Q: What does DFT-HSE06 give for rock-salt lanthanum monophosphide (Fm-3m, cubic)?
A: The theoretical E<sub>g</sub>^dir is 0.49 eV, the theoretical E<sub>g</sub>^SOC is 0.07 eV and the theoretical min. direct gap (incl. SOC) is 0.38 eV.

Q: What does DFT-HSE06 give for Cs2Y2PaS6 (C2/m)?
A: The theoretical E<sub>g</sub>^dir is 1.96 eV.

Q: What does r2SCAN+rVV10 give for NiAl<sub>2</sub>S<sub>4</sub> (R-3m, rhombohedral)?
A: The theoretical E<sub>g</sub>^dir is 1.28 eV.

Task: estimate the DFT-HSE06 result for Ba<sub>2</sub>Nb<sub>2</sub>TeO<sub>10</sub> (Pbca, orthorhombic).
Answer: theoretical E<sub>g</sub>^dir 4.99 eV, theoretical E<sub>g</sub>^SOC 4.96 eV and theoretical min. direct gap (incl. SOC) 4.99 eV

Q: What does DFT-HSE06 give for monoclinic dirubidium molybdate?
A: The theoretical E<sub>g</sub>^dir is 6.10 eV and the theoretical E<sub>g</sub>^SOC is 5.97 eV.

Q: What does DFT-HSE06 give for Mg₂CoWO₆ (P2₁/c)?
A: The theoretical E<sub>g</sub>^dir is 3.59 eV and the theoretical E<sub>g</sub>^SOC is 3.48 eV.

Task: estimate the r2SCAN+U result for Sr<sub>5</sub>Ca<sub>3</sub>Mn<sub>5</sub>Ti<sub>3</sub>O<sub>24</sub> (P1, triclinic).
Answer: theoretical E<sub>g</sub>^dir 1.03 eV

Q: What does GW (G0W0 from HSE06) give for pentavanadium octasulfide (V<sub>5</sub>S<sub>8</sub>) (C2/m, monoclinic)?
A: The theoretical E<sub>g</sub>^dir is 1.07 eV, the theoretical E<sub>g</sub>^SOC is 0.95 eV, the quasiparticle weight at the valence band maximum is 0.72 and the QP weight at the CBM is 0.71.

Q: What does DFT-HSE06 give for Ag<sub>2</sub>Pb<sub>3</sub>Br<sub>8</sub> (C2/m, monoclinic)?
A: The theoretical E<sub>g</sub>^dir is 3.50 eV, the theoretical E<sub>g</sub>^SOC is 2.94 eV and the theoretical min. direct gap (incl. SOC) is 3.01 eV.

Task: estimate the DFT-HSE06 result for C<sub>3</sub>H<sub>5</sub>KO<sub>4</sub> (P2<sub>1</sub>/c, monoclinic).
Answer: theoretical E<sub>g</sub>^dir 6.99 eV and theoretical E<sub>g</sub>^SOC 6.94 eV

Experiment gives GdCrO3 (Pnma) an optical gap of 3.21 eV (from a Tauc plot for a direct gap, at an unstated temperature, by diffuse reflectance, on a powder).
Q: What does DFT-HSE06 give for perovskite gadolinium orthochromite?
A: The theoretical E<sub>g</sub>^dir is 4.47 eV.

Q: What does DFT-HSE06 give for Yb(BH4)2 (P42/m)?
A: The theoretical E<sub>g</sub>^dir is 3.40 eV, the theoretical E<sub>g</sub>^SOC is 2.77 eV and the theoretical min. direct gap (incl. SOC) is 2.78 eV.

Q: What does DFT-HSE06 give for K<sub>3</sub>Ce<sub>2</sub>YSe<sub>6</sub> (C2/m, monoclinic)?
A: The theoretical E<sub>g</sub>^dir is 3.19 eV.

Task: estimate the DFT-r2SCAN result for V<sub>3</sub>Ni<sub>5</sub>Sb<sub>5</sub> (C2, monoclinic).
Answer: theoretical E<sub>g</sub>^dir 0.70 eV and theoretical E<sub>g</sub>^SOC 0.47 eV

Q: What does DFT-r2SCAN give for Ag<sub>6</sub>Se<sub>2</sub>S (C2/c, monoclinic)?
A: The theoretical E<sub>g</sub>^dir is 0.96 eV.

Task: estimate the DFT-HSE06 result for Ba<sub>2</sub>CaAs<sub>2</sub> (P2<sub>1</sub>/c, monoclinic).
Answer: theoretical E<sub>g</sub>^dir 2.11 eV and theoretical E<sub>g</sub>^SOC 2.09 eV

Task: estimate the r2SCAN+U result for Na2FeRhO4 (P2/m).
Answer: theoretical E<sub>g</sub>^dir 1.16 eV

Task: estimate the DFT-HSE06 result for C14H16N2O6Zn (P21/c).
Answer: theoretical E<sub>g</sub>^dir 4.85 eV and theoretical E<sub>g</sub>^SOC 4.85 eV

Task: estimate the DFT-r2SCAN result for Sr2CmNbO6 (P21/c).
Answer: theoretical E<sub>g</sub>^dir 2.67 eV

Task: estimate the DFT-HSE06 result for BaMnSn<sub>2</sub>Se<sub>4</sub> (Cmcm, orthorhombic).
Answer: theoretical E<sub>g</sub>^dir 0.93 eV and theoretical E<sub>g</sub>^SOC 0.85 eV

Task: estimate the r2SCAN+rVV10 result for Ba3Sr3Sb4As2 (P-62m).
Answer: theoretical E<sub>g</sub>^dir 0.88 eV and theoretical E<sub>g</sub>^SOC 0.09 eV

In the lab, AgBiSe2 (P-3m1) shows a band gap of 0.6 eV (at an unstated temperature).
Task: estimate the DFT-HSE06 result for AgBiSe2 (R-3m).
Answer: theoretical E<sub>g</sub>^dir 2.19 eV, theoretical E<sub>g</sub>^SOC 1.10 eV and theoretical min. direct gap (incl. SOC) 1.63 eV

Task: estimate the DFT-HSE06 result for barium gallate (BaGa<sub>2</sub>O<sub>4</sub>) (P6<sub>3</sub>22, hexagonal).
Answer: theoretical E<sub>g</sub>^dir 4.81 eV and theoretical E<sub>g</sub>^SOC 4.80 eV

Q: What does DFT-HSE06 give for Na2Co2(C2O4)3·2H2O (P21/c)?
A: The theoretical E<sub>g</sub>^dir is 4.36 eV.